Within r²SCAN, InMg₂N (Cmcm, no. 63) is found to have a net magnetization of 0.00 μ_B/atom.

Within r2SCAN+rVV10, In₂RbTe₄Tl (P4/mcc, no. 124) is found to have an E_form of -0.68 eV per atom.

BiSrTc₃Zr₄ (P4/nmm, no. 129) was studied in r²SCAN, where its shear modulus equals 44 GPa and its Young's modulus E equals 112 GPa.

AgF₁₈Pt₃ (R-3, no. 148) was studied in r²SCAN, where its E_form equals -1.32 eV per atom.

Se₅Ti (Cmcm, no. 63) was studied in r2SCAN+rVV10, where its net magnetization equals 0.00 μ_B/atom.

Within the study of a defect (r2SCAN+rVV10, along one configuration coordinate), As at the Se position in Ag₂In₂SSe₃ (C2, no. 5) is found to have a defect electron-phonon coupling strength (Huang-Rhys S) of 10.5 and a room-temperature spectral width of the acceptor emission of 0.22 eV.

MgNi₁₂Si₁₂ (Pmmm, no. 47) (no spin) was studied in r²SCAN, where its E_form equals -0.41 eV per atom.

Within HSE06, as a correction to r2SCAN, the (001) surface of Cs3Pb4CuF12 (P2/m) (remark: from the mean of two faces 1.2 eV apart; a learned potential puts a cut that couldn't be used 0.08 J/m² lower) is found to have a HSE06-calculated ionization energy (IE) of 5.19 eV and a HSE06 electron affinity of 1.03 eV.

Al₂HgS₄ (I-4, no. 82) was studied in an optimally tuned hybrid (PBE-based), where its tuned short-range Hartree–Fock exchange fraction equals 32.1 % and its spread of the Wannier function used for tuning equals 1.93 Å².

Within r²SCAN, the (0001) surface of YInNHS2 (R-3m) is found to have an ionization energy (IE) calculated with a semilocal XC functional of 7.14 eV and a χ (semilocal DFT) of 4.51 eV.

Within r²SCAN, RuSiTa (Pnma, no. 62) is found to have a calculated band gap of 0.00 eV. In experiments on RuSiTa (Ima2), the band gap is 0 eV (a metal, no gap).

A C interstitial defect in GeMo₂Ni₃ (P6₃/mmc, no. 194) was studied in r²SCAN, where its binding energy Eb of one inserted C atom equals -1.74 eV, its relaxation volume of one C interstitial equals 9.4 Å^3 and its Δμ_tot of the cell upon incorporation of a single C atom equals 0.61 μ_B.

Within HSE, Al₂CaO₆Th (Pmma, no. 51) is found to have a calculated direct band gap of 6.04 eV.

TiNi2Rh (P4/mmm) was studied in r²SCAN, where its average volume per atom equals 12.3 Å^3/atom.

Within r²SCAN, Hf₅N₈RbSc₂ (R-3m, no. 166) is found to have an elongation of the Wulff shape of 1.

Within LAK, Al₃Be₁₂Mg₁₁P₄₇Si₂₃ (P1, no. 1) is found to have a net magnetization of 0.00 μ_B/atom.

B at the C position in (CH₄)₈(CS₂) (C2, no. 5) was studied in the study of a defect (r2SCAN+rVV10, against HSE06's band edges), where its defect formation energy at mid-gap under the most favorable growth conditions equals 1.31 eV.

La₂O₉Ti₃ (P-3c1, no. 165) was studied in HSE, where its calculated direct band gap equals 3.65 eV.

Within r²SCAN, N₄TiW₂ (P-3m1, no. 164) (remark: the magnetic order is undecided) is found to have a largest local moment of 0.36 μ_B, a Js of 0.08 T, a magnitude of the spin polarization at the Fermi level of 50 % and an energy gain of the FM state over the most stable alternative spin configuration of 1 meV per magnetic atom.

aluminum antimonate (P2₁/c, no. 14) was studied in PBE0, where its calculated direct band gap equals 4.69 eV, its ρ equals 5.76 g/cm3 and its decomposition energy ΔEd (compound minus competing phases) equals 10 meV/atom.

La₂O₃PaTe₂ (P4/nmm, no. 129) was studied in r²SCAN, where its E_form equals -2.99 eV per atom.

Within r²SCAN, Ru₃Sb₂Ti₂ (R3m, no. 160) is found to have an average volume per atom of 16.8 Å^3/atom.

Within r²SCAN, Mg₇O₄₀PbPdSn₁₅(120) (Pm, no. 6) (remark: may be polar) is found to have a surface formation energy of 0.86 J/m^2.

Within r²SCAN, Al₃Cu₃Hg₂Te₈ (P-4, no. 81) is found to have an E_form of -0.36 eV per atom.

AlF₆In (R-3, no. 148) was studied in r²SCAN, where its E_form equals -3.34 eV per atom.

The (10-12) surface of LaAl2 (P6/mmm) was studied in r²SCAN, where its vacuum work function equals 3.10 eV.

ClO₉Pb₂Sb₃ (R-3, no. 148) was studied in HSE06+D3, where its calculated band gap equals 3.66 eV.

Within r²SCAN, A15 niobium-germanium (Pm-3n, no. 223) is found to have an average vacancy-set energy of 1.72 eV.

Within r2SCAN+rVV10, NaMo3Se3 (Pnma) is found to have a bulk modulus of 43 GPa.

Within an optimally tuned hybrid (PBE-based, with a spin-orbit correction), half-Heusler RuTeZr is found to have an excess of the minimum direct energy gap over Eg as predicted by the optimally tuned hybrid of 0.05 eV.

AlB2-type yttrium diboride was studied in r2SCAN with the coupling to phonons, where its r2SCAN Sommerfeld coefficient equals 2.84 mJ/(mol K²).

Within HSE, Ba₃CuNaTe₄ (R3m, no. 160) is found to have a calculated direct band gap of 1.65 eV and a bandgap calculated with spin–orbit coupling (SOC) of 1.42 eV.